First-principles data

Ca$_{3}$SiO (Imma) (-1% axial strain in the [100] direction) was studied in r2SCAN, where its mean atomic volume equals 21 Å^3/atom. When unstrained Ca3SiO (Pnma) is measured, the volume is 20.98 Å³/atom (diffraction).
Within r2SCAN+D3(BJ), C$_{10}$H$_{8}$Br$_{2}$Cl$_{2}$N$_{2}$Pd (P$\bar{1}$) (pressurized to 0.5 GPa) (remark: without LO-TO splitting) is found to have a highest-frequency Γ mode without LO–TO splitting of 3222 1/cm.
CoNiCu$_{3}$ (Fmm2) (chemically ordered, Fmm2) was studied in PBEsol, where its DOS near E$_{F}$ (about ±0.4 eV) equals 0.707 states/eV per atom, its degree of spin polarisation around E$_{F}$ equals -48.51 %, its highest spin moment of any atom equals 1.625 μB and its relative energy E$_{rel}$ (reference: I4mm ordering) equals 1.414 meV atom⁻¹.
ordered Sc$_{0.5}$Ga$_{0.5}$YN$_{2}$ (Cmmm) was studied in LAK, where its theoretical direct band gap equals 1.229 eV.
Within HSE06, TiNb$_{2}$AlC$_{2}$ (P6$_{3}$/mmc) is found to have a formation enthalpy of -0.8 eV atom⁻¹.
h-boron nitride (-3.6% axial strain in the [1$\bar{1}$00] direction) was studied in rev-vdW-DF2, where its average electron effective mass equals 0.52 m₀.
Ag2Cu4Au3Sn3 (P3m1) was studied in PET-OMat-S (machine-learned potential) (remark: without LO-TO splitting), where its highest-frequency Γ mode without LO–TO splitting equals 157 1/cm.
Within r2SCAN+rVV10, Fe$_{2}$PtAl$_{3}$ (P4/mmm) (-2% axial strain in the [100] direction) is found to have a DOS near E$_{F}$ (about ±0.2 eV) of 0.509 states/eV per atom, a degree of spin polarisation around E$_{F}$ of -50.86 % and a highest spin moment of any atom of 0.333 μB.
strontium zincate (R$\bar{3}$m) (biaxially strained by +2% in the (10$\bar{1}$0) plane) was studied in PBEsol, where its average electron effective mass equals 0.49 m₀.
Sn$_{2}$ZnS$_{2}$Se (Cmc2$_{1}$) was studied in MACE-MPA-0 (machine-learned potential), where its formation enthalpy equals -0.5 eV atom⁻¹.
Within PBEsol, LiCo2SbSe4 (I-42m) is found to have a DOS near E$_{F}$ (about ±0.2 eV) of 0.841 states/eV per atom.
Within TPSSh, FeTeCl$_{7}$ (P1) is found to have a net spin moment of 0.6 μB/atom.
K$_{2}$Pd$_{2}$CoS$_{4}$ (Fmmm) (AFM stacking of FM (010) layers) was studied in PBEsol, where its mean atomic volume equals 22 Å^3/atom.
Within r2SCAN, TaWS$_{5}$ (C2/c) (pressurized to 1.5 GPa) is found to have a longest S–X distance (X = first-shell neighbor) of 2.955 Å and a volume change of -1.562 %.
Within r2SCAN, Cs$_{2}$AgLaCl$_{6}$ (Fm$\bar{3}$m) is found to have a mean atomic volume of 33 Å^3/atom.
Within r2SCAN, Ni$_{2}$AuIn (P4/mmm) is found to have a DOS near E$_{F}$ (about ±0.4 eV) of 0.529 states/eV per atom and a relative energy E$_{rel}$ (reference: Fm$\bar{3}$m ordering) of 39.67 meV atom⁻¹.
V$_{2}$MoS$_{2}$Se$_{4}$ (P3m1) was studied in r2SCAN, where its highest spin moment of any atom equals 1.102 μB.
MgY$_{2}$FeO$_{6}$ (C2/m) (pressurized to 6 GPa) was studied in PBEsol+U+SOC, where its DOS near E$_{F}$ (about ±0.2 eV) equals 0.510 states/eV per atom, its highest spin moment of any atom equals 1.665 μB and its largest orbital moment magnitude on any atom equals 0.082 μB.
Within r2SCAN+rVV10, InB$_{3}$N$_{2}$P$_{2}$ (Pmm2) is found to have a longest N–X distance (X = first-shell neighbor) of 1.682 Å.
ordered Li$_{3}$As$_{0.5}$P$_{0.5}$ (P$\bar{6}$m2) was studied in BEEF-vdW, where its formation enthalpy equals -0.7 eV atom⁻¹.
Ge$_{2}$TeSe$_{6}$ (C2/m) (biaxially strained by +1.6% in the (010) plane) was studied in r2SCAN+rVV10, where its mean atomic volume equals 25 Å^3/atom.
V$_{5}$WRu$_{4}$ (P4/mmm) was studied in optPBE-vdW, where its formation enthalpy equals -0.2 eV atom⁻¹.
NbW2Al (P4/mmm) (P4/mmm order with 33% unlike pairs) was studied in r2SCAN, where its mass density equals 12.48 g/cm^3 and its average nearest-neighbor distance ⟨d$_{NN}$⟩ equals 2.725 Å.
CrCo$_{5}$ (Cmmm) was studied in PBEsol (remark: doubtful), where its net spin moment equals 0.6 μB/atom.
Within HISS, LiNbIrAl (F-43m) is found to have an average electron effective mass of 0.30 m₀.
Within r2SCAN, ordered BaMg$_{2}$Zn$_{0.5}$Cd$_{0.5}$Au (P4mm) is found to have a formation enthalpy of -0.4 eV atom⁻¹.
Mn$_{2}$Co$_{3}$NiAu$_{2}$N (Fmm2) (biaxially strained by -2.25% in the (001) plane) was studied in HSEsol, where its highest spin moment of any atom equals 3.583 μB.
LuZrBi (P4/nmm) was studied in PBEsol, where its incompressibility equals 83 GPa.
Within HSE06, Sc5InGaN7 (R3m) is found to have a theoretical direct band gap of 2.066 eV.
Pu$_{2}$Rh$_{2}$In (P4/mbm) was studied in LDA, where its net spin moment equals 1.9 μB/atom.
SrZrTeO$_{6}$ (P312) was studied in PBEsol, where its formation enthalpy equals -2.4 eV atom⁻¹.
Within MACE-MPA-0 (machine-learned potential), MoCoFe$_{2}$ (P4/mmm) is found to have a polycrystalline shear modulus in the Voigt-Reuss-Hill approximation of 73.37 GPa, a Hill-averaged Young's modulus of 190.9 GPa, an elastic stiffness c11 of 207.3 GPa, an elastic stiffness c12 of 99.67 GPa, an elastic stiffness c13 of 158.8 GPa and an elastic stiffness c33 of 248.3 GPa.